Calculated properties

C15 YPt2 by PBEsol -> crystallographic density Dx 14.53 g/cm^3, avg. NN distance rNN 2.840 Å, lattice constant a 7.594 Å, average distance from the Pt site to its 6 nearest neighbors 2.685 Å; vs observed: a = 7.59 Å (C15)
MgCdBeS3 (P3m1, No. 156) by PBEsol -> K0 66 GPa
NbRh (P4/mmm, No. 123) by PBEsol -> volume per atom 15.3 A^3/atom; vs observed: volume 15.38 Å³/atom (diffraction)
fergusonite YNbO4 (C2/c) by PBEsol -> volume per atom 12.1 A^3/atom; vs observed: volume 12.22 Å³/atom (diffraction)